First-principles data

1. PdIn [Pm-3m]: PBE volume per atom 18.0 Å3/atom
2. CuZr₂Se₄ [Fd3̄m], under biaxial strain of -0.5% in the (110) plane: GFN1-xTB (tight binding) volume per atom 23.2 Å3/atom
3. TaHfS₃Se [P3m1], under uniaxial strain of -0.75% in the [11̄00] direction: PBE+D3(BJ) volume per atom 20.5 Å3/atom
4. Cr₂Nb₂CN [P4mm], under uniaxial strain of -1.5% in the [100] direction: PBE volume per atom 11.3 Å3/atom
5. NbMoS3Se [P3m1], at 2 GPa: GFN1-xTB (tight binding) volume per atom 16.8 Å3/atom
6. GaInPAs [R3m], under biaxial strain of +0.75% in the (0001) plane: GFN1-xTB (tight binding) volume per atom 24.7 Å3/atom
7. VNb₂HfO₈ [Cmmm], under uniaxial strain of +1.6% in the [001] direction: SevenNet-l3i5 (machine-learned potential) volume per atom 12.3 Å3/atom
8. WNb₃O₈ [P2/m], under uniaxial strain of -2% in the [010] direction: PBEsol volume per atom 11.4 Å3/atom
9. Sr2PbTiO6 [P4mm]: SevenNet-0 (machine-learned potential) (remark: doubtful: it relaxed to a cell whose proportions differ from the given one's by over 8%) volume per atom 15.4 Å3/atom
10. Ga₇Cs [R3̄m], under uniaxial strain of -1.5% in the [11̄00] direction: PBEsol volume per atom 22.8 Å3/atom [observed: unstrained Ga7Cs (R-3m): volume 22.97 Å³/atom (diffraction)]
11. LiNbO3-type lithium tantalate: PBEsol volume per atom 10.4 Å3/atom [observed: volume 10.57 Å³/atom (293 K, diffraction)]
12. SnOS [P2₁3], under uniaxial strain of +3% in the [110] direction: PBE volume per atom 16.4 Å3/atom